Simulation summary

DFT (r2SCAN) predicts that A15 V3Si [Pm-3n] has a N(E) within ~0.2 eV of EF of 1.442 states/eV per atom, an isotropic shear modulus μ (Hill approximation) of 31.51 GPa, an E_Hill of 89.94 GPa, an elastic tensor component C11 of 226.2 GPa, an elastic tensor component C12 of 196.2 GPa and an elastic tensor component C44 of 51.50 GPa. Experiment gives it a Young's modulus of 213 GPa (ultrasonic), a C11 of 287.3 GPa (A15, single crystal, 298 K), a C12 of 151 GPa (single crystal, 77 K, ultrasonic) and a C44 of 80.99 GPa (A15, single crystal, 298 K).

DFT (PBEsol) predicts that CuNi intermetallic [Pmma, orthorhombic] (on the lattice of CuPt) has a N(E) within ~0.2 eV of EF of 1.602 states/eV per atom, an average band velocity magnitude at EF of 1.603 10⁵ m/s, a spin polarisation in the vicinity of the Fermi level of -65.03 %, an isotropic shear modulus μ (Hill approximation) of 29.81 GPa, an E_Hill of 76.15 GPa and a largest local magnetic moment (spin contribution) of 0.351 Bohr magnetons. Measurements on Cu0.5Ni0.5 (alloy, Fm-3m) find a Young's modulus of 200 GPa (film, homogeneous annealed foil, (111) texture, in-plane, microtensile test).

DFT (r2SCAN) predicts that Cd3SnS2Se2 [Pmm2, orthorhombic] (on the lattice of Pb3SnS2Se2) has a N(E) within ~0.2 eV of EF of 0.068 states/eV per atom.

DFT (LDA) predicts that C15 CaIr2 [Fd-3m, cubic] has a N(E) within ~0.2 eV of EF of 0.928 states/eV per atom.

DFT (PBEsol) gives silver gold phosphide (AgAu5P) [P4/mmm, tetragonal] a N(E) within ~0.2 eV of EF of 0.327 states/eV per atom.

DFT (r2SCAN) gives titanium diboride (TiB2) [P6/mmm, hexagonal] (on the lattice of CrB2) a N(E) within ~0.2 eV of EF of 0.108 states/eV per atom, an isotropic shear modulus μ (Hill approximation) of 330.1 GPa, an E_Hill of 755.2 GPa, an elastic tensor component C11 of 826.5 GPa, an elastic tensor component C12 of 101.5 GPa and an elastic tensor component C13 of 178.7 GPa. When unstrained TiB2 (P6/mmm) is measured, the shear modulus is 262.6 GPa (single crystal, 300 K, rectangular parallelepiped resonance), the Young's modulus is 570 GPa (ceramic, commercial tile, manufacturer's static value), the C12 is 56.5 GPa (single crystal, 300 K, rectangular parallelepiped resonance) and the C13 is 95.25 GPa (single crystal, 300 K). When unstrained TiB2 (hexagonal, P6/mmm) is measured, the C11 is 690 GPa (single crystal, 298 K).

hybrid DFT (HSE06) gives Ti3Mo3CN2 [P31m] a N(E) within ~0.2 eV of EF of 0.306 states/eV per atom.

DFT (PBEsol) predicts that NiAg2CuSn2 intermetallic [Immm, orthorhombic] has a N(E) within ~0.2 eV of EF of 0.446 states/eV per atom.

OFR2 predicts that Pt2CuAl4 intermetallic [I4/mmm, tetragonal] has a N(E) within ~0.2 eV of EF of 0.312 states/eV per atom.

hybrid DFT (HSE06) predicts that RuBi2 intermetallic [C2/m, monoclinic] has a N(E) within ~0.2 eV of EF of 0.468 states/eV per atom.

AM05 predicts that zirconium tungsten niobium carbide (ZrW2NbC4) [C2/m, monoclinic] (+1.6% biaxial strain in the (001) plane) has a N(E) within ~0.2 eV of EF of 0.290 states/eV per atom.

DFT (r2SCAN) gives TiPt3Li2 intermetallic [Cmmm, orthorhombic] a N(E) within ~0.2 eV of EF of 0.309 states/eV per atom.